Simulation summary

compound; symmetry; case; functional; remark; CBM effective mass [mₑ]; experiment
CaZrSeO6; P312; -1.6% biaxial strain in the (11-20) plane; HSE06; -; 0.56; -
rhombohedral OsCsF6; R-3m, rhombohedral; +1% uniaxial strain along [1-100], other dimensions held; AM05; doubtful; 5.60; -
CFN; Imm2; -; rev-vdW-DF2; -; 0.80; -
monoclinic C2H5N3O3; Cc, monoclinic; at 4 GPa; HISS; doubtful; 1.98; -
rhombohedral As2S2Se; R3m, rhombohedral; -1% biaxial strain in the (0001) plane; HSE06+D3; -; 0.20; -
monoclinic ZnPb5Se6; C2/m, monoclinic; -; GGA-PBEsol; doubtful; 0.15; -
triclinic Sc2Si4O11; P-1, triclinic; at 3 GPa; r2SCAN+rVV10; -; 1.33; -
wurtzite ZnSe; P63mc, hexagonal; -2.25% uniaxial strain along [1-100], other dimensions held; optB88-vdW; -; 0.09; unstrained ZnSe (F-43m): electron mass = 0.13 m_e
C16H8F6O6S2; P-1; -; N12; doubtful; 3.49; -
monoclinic C2H4N2S2; P21/c, monoclinic; -; r2SCAN+D4; -; 1.19; -
hexagonal Ga2Se3; P61, hexagonal; -0.5% biaxial strain in the (10-10) plane; r²SCAN; -; 0.18; -
rhombohedral Al3Ga3InAs7; R3m, rhombohedral; -; r²SCAN; -; 0.08; -
triclinic C6H5BrN2; P-1, triclinic; -; rVV10; doubtful; 5.53; -
monoclinic BaCF; C2/m, monoclinic; -; BLYP+D3; -; 0.91; -
orthorhombic Mg3BeTeS3; Amm2, orthorhombic; -; GGA-PBEsol; -; 0.31; -
monoclinic Cd2Zn3S2Te3; Cm, monoclinic; -; r²SCAN; -; 0.12; -
monoclinic Al8AsP3Sb4; C2, monoclinic; -; r²SCAN; doubtful; 0.33; -
monoclinic Zr2TiS5Se; Cm, monoclinic; -; rev-vdW-DF2; doubtful; 0.59; -
β-CuCNS; P63mc, hexagonal; -2.4% uniaxial strain along [1-100]; WC; -; 0.77; -
triclinic AuAgBaSiTe3Se; P1, triclinic; -; WC; -; 0.40; -
tetragonal VSc2PO8; I-4m2, tetragonal; -; PBEsol+U; -; 1.58; -
rhombohedral LaLiS2; R-3m, rhombohedral; -; HSE06; -; 0.49; -
MgCd2Zn2O5; Cc; -; r²SCAN; -; 0.18; -
triclinic C3H6N8; P-1, triclinic; +2% biaxial strain in the (001) plane; HSE06+D3(BJ); doubtful; 4.17; -
tetragonal NbVO5; P4/nmm, tetragonal; +0.75% uniaxial strain along [100]; optB88-vdW; doubtful; 1.48; -
rhombohedral LaFCl2; R3m, rhombohedral; +1.5% uniaxial strain along [1-100]; rev-vdW-DF2; doubtful: the pseudopotential, basis or grid may have caused an error; 2.30; -
tetragonal InAuGeS4; I-4, tetragonal; -; r²SCAN; -; 0.20; -
trigonal Pt2SnS3Se3; P3m1, trigonal; -1.6% biaxial strain in the (0001) plane; r2SCAN+D3(BJ); -; 0.50; -
triclinic C15H30InN3O3S3; P-1, triclinic; at 1.5 GPa; r2SCAN+D4; doubtful; 5.18; -
orthorhombic Sb2TeO6; Ccce, orthorhombic; -; GGA-PBEsol; -; 0.67; -
monoclinic AlBr2I; C2/m, monoclinic; -; rev-vdW-DF2; -; 0.93; -
rhombohedral Sn2GeS6; R-3, rhombohedral; at 3 GPa; r2SCAN+rVV10; -; 0.36; -